Computed values

MACE-MPA-0 (machine-learned potential) gives LiAgI2O6 (P3) a highest zone-centre vibration of the computed cell of 733.0 cm⁻¹.

HSE06@PBE gives a sheet of SnGeSeTe (Pmc21) (2 layers) (remark: doubtful) an ionization potential of 4.5 eV.

PBEsol predicts that the (101) surface of Bi2O2Se (I4/mmm) (d_slab = 7.4 Å) has an electron affinity of 3.1 eV.

PBEsol predicts that thortveitite-type In2Ge2O7 (C2/m) has a volume of 13 Å³ per atom. Measurements on In2Ge2O7 (C2/m) find a volume of 12.54 Å³/atom (diffraction).

PBE predicts that the (0001) surface of MgCuO3 (R-3) (9.1 Å film) has a surface energy of 0.7 J/m².

r²SCAN gives Hf3N2 (C2/m) a density of states within about 0.4 eV of the Fermi level of 0.287 states/eV per atom.

PET-OMat-S (machine-learned potential) predicts that GeSeS (I212121) has a shear modulus (Hill average) of 10.45 GPa, a Young's modulus (Hill average) of 25.60 GPa, a highest zone-centre vibration of the computed cell of 363.8 cm⁻¹ and an energy of mixing from GeSe2 and GeS2 in the I-42d structure of 3.463 meV/atom.

PBEsol gives the (0001) surface of hcp Ag (P63/mmc) (d_slab = 14.1 Å) a density of states within about 0.2 eV of the Fermi level of 0.293 states/eV per atom.

PBEsol predicts that the (11-20) surface of Y2Sc2Si3 (P-6m2) (d_slab = 9.4 Å) has a mean distance to the nearest neighbour of 2.636 Å, a distance between the film's outermost nuclei of 7.873 Å and a shortest distance between two atoms of 2.501 Å.

PBE predicts that Cd at the In position (Cd_In) (site 2 of 4) in In4AlP2As3 (R3m) (8.33% Cd substitution) has a lattice constant a of 4.220 Å, a lattice constant c of 52.40 Å, a mean distance from the doped site to its 4 nearest neighbours of 2.599 Å and a change in volume per atom of -0.446 %.

revPBE gives MoCoNiSi3 (R3m) (remark: doubtful: the average over energy may be far from the value at the Fermi level itself, and can even change the other way) a density of states within about 0.4 eV of the Fermi level of 0.533 states/eV per atom.

PBE gives P at the Ge position (P_Ge) (site 1 of 2) in Si3CGe2 (P3m1) (1/8 substitution) a density of states within about 0.4 eV of the Fermi level of 0.142 states/eV per atom.

PBEsol predicts that ScGaP2O8 (P-4) has a mean electron mass of 0.71 electron masses.

PET-OMat-S (machine-learned potential) predicts that Pd2PtAu2Ag (Amm2) has a volume of 17 Å³ per atom.

r²SCAN gives a neutral missing Ir atom (v_Ir) in IrCoAl4 (P4/mmm) (24 atoms per supercell) a density of states within about 0.4 eV of the Fermi level of 0.389 states/eV per atom.

PBEsol gives a 2D slab of Nb4S4TeSe3 (remark: doubtful) a work function of 5.8 eV.

PBEsol predicts that a 2D slab of TaWS4 has a density of states within about 0.4 eV of the Fermi level of 0.412 states/eV per atom.

PBEsol predicts that a neutral missing Cr atom (v_Cr) in NaCrSe2 (R-3m) (28-atom host supercell, chemical potentials taken from the elemental phases) has a defect formation energy of 2.7 eV.

PBEsol predicts that TiVSi2 (Cmmm) has an energy of formation of -0.5 eV per atom.

PBE+D3(BJ) predicts that the (100) surface of HgZn2Se3 (Imm2) (d_slab = 8.2 Å) has an ionization potential of 5.5 eV.

PBEsol gives a neutral missing Se atom (v_Se) (site 2 of 4) in a sheet of BiSb3Se4Te2 (20-atom host supercell, chemical potentials taken from the elemental phases) a defect formation energy of 1.4 eV.

RPBE gives the (010) surface of lautite (CuAsS) (d_slab = 3.8 Å) an electron affinity of 4.6 eV.

r²SCAN predicts that a neutral missing O atom (v_O) (site 2 of 2) in YSi2TaO8 (I-4) (24 atoms per supercell) has a theoretical widest gap near the Fermi level of 1.877 eV and a theoretical gap between filled and empty levels of 1.877 eV.

PBE+D3(BJ) predicts that a neutral Se-on-Te antisite in Ga4TeSe3 (P3m1) (32-atom cell) has a mean outward shift of the defect site's first shell of neighbours of -0.053 Å and a largest shift of a host atom of 0.053 Å.

PBE+D3(BJ) predicts that a 2D slab of HfS2 (P63mc) (N = 4 layers) has a cleavage energy of 0.4 J/m².

PBEsol gives InGaSbAs (R3m) a lattice constant a of 4.312 Å, a lattice constant c of 21.11 Å, a density of 5.586 g/cm³, a mean distance to the nearest neighbour of 2.553 Å and a shortest distance between two atoms of 2.465 Å.

r2SCAN+D3(BJ) predicts that a sheet of Ga2TeSe (P63mc) (3 layers) has a hole mass (harmonic mean over directions) of 2.251 m_e.

PBE+D3 predicts that Bi2O2Te (Fmmm) has a volume of 21 Å³ per atom.

PBEsol predicts that the (010) surface of ZrMoP2 (Imm2) (d_slab = 6.8 Å) has a mean distance to the nearest neighbour of 2.487 Å, a distance between the film's outermost nuclei of 5.560 Å and a shortest distance between two atoms of 2.369 Å.

HSE06@PBE gives the (001) surface of rock-salt CaSe (d_slab = 5.9 Å) a theoretical band gap of 3.7 eV. In experiments on bulk CaSe (NaCl type, Fm-3m), the band gap is 3.85 eV (single crystal, 2 K, indirect, X conduction band to Gamma valence band).

PBE gives the (11-20) surface of CuPt-ordered In0.5Al0.5P (R3m) (d_slab = 10.1 Å) a surface energy of 0.7 J/m².

SevenNet-l3i5 (machine-learned potential) gives Si substituting for Al (next to 6 Al and 6 Ti) in TiAl2 (I41/amd) (1 in 16) a substitution energy of -0.2 eV.